At the TASK level, wurtzite BeO (P63mc) (-1% uniaxial strain along [11-20]) shows a computed smallest direct gap of 9.977 eV. Experimentally, unstrained BeO (P63mc) has a band gap of 10.4 eV.
At the HSE06 level, GaCdAsTe (R3m, rhombohedral) shows a formation energy from the elements of -0.4 eV atom⁻¹.
According to HSE06, ZnGa₂GeO₆ (R3, rhombohedral) has a computed smallest direct gap of 4.491 eV.
At the PBEsol level, In2GeBr2I2 (C2/m) shows a minimum optical phonon frequency ω_min at the Γ point (imaginary modes negative) of -27.10 cm⁻¹, an average ε∞ of 9.089 and a direction-averaged n(0) of 3.015.
According to vdW-DF-cx, antifluorite lithium telluride has a volume per atom of 24 A^3/atom. In experiments on it, the volume is 22.93 Å³/atom (diffraction).
At the r2SCAN level, Zn₄CdSe₂Te₃ (R3m, rhombohedral) shows a minimum optical phonon frequency ω_min at the Γ point (imaginary modes negative) of 27.56 cm⁻¹.
At the r2SCAN level, Zn₃Mg₂S₄Te (R3m, rhombohedral) shows a formation energy from the elements of -1.1 eV atom⁻¹.
According to PET-MAD-S 1.6 (machine-learned potential), Pb₃Sn₂S₂Te₃ (Cm, monoclinic) has a K0 of 27 GPa.